Computed values

We ran N12-SX on an In(Ga) center in tetragonal Be2CuGaTe4 in I-42m (1 in 4) and found that its calculated widest gap near the Fermi level is 1.589 eV and its calculated gap between filled and empty levels is 1.589 eV. We ran GGA-PBEsol on triclinic Rb6Zn3PTe5 in P-1 (close pair) and found that its calculated widest gap near the Fermi level is 1.160 eV and its calculated gap between filled and empty levels is 1.160 eV. We ran GGA-PBEsol on a neutral Se(S) center (site 4 of 5) in monoclinic CdZn5S5Se in Cm (36-atom cell) and found that its calculated widest gap near the Fermi level is 1.378 eV and its calculated gap between filled and empty levels is 1.378 eV. When rhombohedral KBOC in R3m is calculated with DD-RSH-CAM, the calculated widest gap near the Fermi level is 9.399 eV and the calculated gap between filled and empty levels is 9.399 eV. When a neutral V(La) center in orthorhombic Ca2LaTaN4 in Pmn2_1 (32-atom cell) is calculated with HSE06 hybrid DFT, the calculated widest gap near the Fermi level is 2.102 eV, the calculated gap between filled and empty levels is 0.963 eV, the net spin moment of the cell is 3 μB and the largest spin moment on one atom is 0.605 μB. When stannite-type Cu2HgSnTe4 is calculated with HSEsol, the calculated widest gap near the Fermi level is 0.452 eV and the calculated gap between filled and empty levels is 0.452 eV. When monoclinic ZrSe2Br2 in C2/m is calculated with TASK, the calculated widest gap near the Fermi level is 1.962 eV and the calculated gap between filled and empty levels is 1.962 eV. When Pb substituting for Li in LiUO3 in R3c (1 in 8) is calculated with HSE06 hybrid DFT, the calculated widest gap near the Fermi level is 2.674 eV, the calculated gap between filled and empty levels is 0.000 eV, the net spin moment of the cell is 9 μB and the largest spin moment on one atom is 1.336 μB. When a Nb(Pt) center in 1T-platinum disulfide in P-3m1 (1 in 9) is calculated with sX-LDA, the calculated widest gap near the Fermi level is 0.305 eV, the calculated gap between filled and empty levels is 0.286 eV, the net spin moment of the cell is 0.998 μB and the largest spin moment on one atom is 0.704 μB. Measurements on undoped PtS2 (P-3m1) find a band gap of 0.95 eV (layer-type structure). When Ta substituting for Zr in ZrBr2I2 in P-1 (1 in 6) is calculated with DD-r²SCANH (remark: doubtful), the calculated widest gap near the Fermi level is 2.409 eV. When a Ti(Sr) center in monoclinic strontium tungstate in C2/c (1 in 4) is calculated with HSE06 hybrid DFT, the calculated widest gap near the Fermi level is 3.586 eV, the calculated gap between filled and empty levels is 0.932 eV, the net spin moment of the cell is 2 μB and the largest spin moment on one atom is 1.099 μB. When monoclinic ZrO2 in P21/c is calculated with DD-RSH-CAM, the calculated widest gap near the Fermi level is 6.310 eV and the calculated gap between filled and empty levels is 6.310 eV. When ZrO2 (P21/c) is measured, the band gap is 5.5 eV. When a neutral V(F) center (site 4 of 6) in triclinic K2AsHF6 in P1 (30-atom cell) is calculated with DSH (remark: doubtful), the calculated widest gap near the Fermi level is 5.607 eV. When a Cd(Te) center (site 3 of 3) in alpha-arsenic telluride (1 in 18) is calculated with HSE12s, the calculated widest gap near the Fermi level is 0.631 eV and the calculated gap between filled and empty levels is 0.631 eV. As measured, undoped As2Te3 (monoclinic, C2/m) has a band gap of 1.0 eV (0 K). We ran DD-RSH-CAM on a neutral Sb vacancy (7-fold site) in Ba7Sb4O in C2/m (36-atom cell) and found that its calculated widest gap near the Fermi level is 0.628 eV, its net spin moment of the cell is 1 μB and its largest spin moment on one atom is 0.034 μB. We ran HSE06 hybrid DFT on tetragonal cesium uranate in I4/mmm and found that its calculated widest gap near the Fermi level is 3.659 eV and its calculated gap between filled and empty levels is 3.659 eV. When monoclinic zinc tungstate in P2/c is calculated with CAM-B3LYP, the calculated widest gap near the Fermi level is 7.645 eV and the calculated gap between filled and empty levels is 7.645 eV. When monoclinic Pb3Zn2S2Te3 in Cm is calculated with DFT-LDA, the calculated widest gap near the Fermi level is 0.599 eV and the calculated gap between filled and empty levels is 0.599 eV. When SnGeSi14 in Cm is calculated with HSE06 hybrid DFT, the calculated widest gap near the Fermi level is 0.328 eV and the calculated gap between filled and empty levels is 0.328 eV. When a neutral H interstitial in ScF3 in R-3c (32-atom cell) is calculated with HSE06 hybrid DFT, the calculated widest gap near the Fermi level is 6.426 eV, the calculated gap between filled and empty levels is 6.426 eV, the net spin moment of the cell is 1 μB and the largest spin moment on one atom is 0.387 μB. We ran HSE06 hybrid DFT on a Pb(Ag) center in tetragonal MgAg2SnS4 in P-42m (1 in 8) and found that its calculated widest gap near the Fermi level is 1.354 eV and its calculated gap between filled and empty levels is 0.000 eV. We ran HISS on monoclinic Ca5VO6 in C2/m (remark: not the ground state) and found that its calculated widest gap near the Fermi level is 3.728 eV, its calculated gap between filled and empty levels is 3.728 eV and its largest spin moment on one atom is 2.501 μB. We ran AM05 on a neutral V(O) center (site 6 of 8) in monoclinic Mg2CdZnO4 in Pm (64-atom cell) and found that its calculated widest gap near the Fermi level is 1.122 eV and its calculated gap between filled and empty levels is 1.122 eV. We ran DD-PBE0 on a Pb(Ge) center in tetragonal Zr3GeO8 in I-42m (1 in 4) and found that its calculated widest gap near the Fermi level is 4.949 eV and its calculated gap between filled and empty levels is 4.949 eV. When a Sb(P) center (next to 1 Al and 3 Ga) in orthorhombic ordered Ga0.75Al0.25P in I2_12_12_1 (1 in 16) is calculated with HSE06 hybrid DFT, the calculated widest gap near the Fermi level is 1.995 eV and the calculated gap between filled and empty levels is 1.995 eV. When triclinic Pb5CdSe3Te3 in P1 is calculated with HSE06 hybrid DFT, the calculated widest gap near the Fermi level is 1.044 eV and the calculated gap between filled and empty levels is 1.044 eV. We ran HSE06 hybrid DFT on a neutral V(O) center in tetragonal Rb5AgO2Te in P4/mmm (36-atom cell) (remark: doubtful) and found that its calculated widest gap near the Fermi level is 1.172 eV. We ran DD-RSH-CAM on a S(O) center (5-fold site) in orthorhombic Fr2TlTaO4 in Imm2 (25% S) and found that its calculated widest gap near the Fermi level is 5.423 eV and its calculated gap between filled and empty levels is 5.423 eV. We ran HSE06 hybrid DFT on B substituting for Be in BeZn3Te4 in P3m1 (1 in 4) and found that its calculated widest gap near the Fermi level is 0.679 eV and its calculated gap between filled and empty levels is 0.000 eV. When Te substituting for S in a sheet of HfS2 (1 in 24) is calculated with HISS, the calculated widest gap near the Fermi level is 2.267 eV and the calculated gap between filled and empty levels is 2.267 eV. We ran r2SCAN meta-GGA on Nb substituting for Cr in CrN2 in P63/mmc (1 in 18) and found that its calculated widest gap near the Fermi level is 0.602 eV and its calculated gap between filled and empty levels is 0.000 eV. We ran evGW@r²SCAN on a neutral Se(Si) center in tetragonal Na2BaSiSe4 in I-42m (32-atom cell) and found that its calculated widest gap near the Fermi level is 2.614 eV and its calculated gap between filled and empty levels is 2.614 eV.